compound  symmetry  case  method  V/N [Å3/atom]  expt.
Zr3InC  Pm-3m  -  HSE03  19  -
SrIrPdGa2  I-4m2  -  r²SCAN  19  -
33R-SiC  -  -1.5% biaxial strain in the (0001) plane  GGA-PBEsol  10  unstrained SiC (P3m1): volume = 10.35 Å³/atom (diffraction)
Sc2HfTe4  Cmmm  +2% biaxial strain in the (001) plane  HSE  28  -
MgBe4S2Se3  Imm2  -  PET-MAD-S 1.6 (machine-learned potential)  18  -
In2GeTe  I-42d  -  GGA-PBEsol  32  -
CaMgTe2  R-3m  -  r²SCAN  29  -
Pb2SnSe3  P21/m  -  GGA-PBEsol  28  -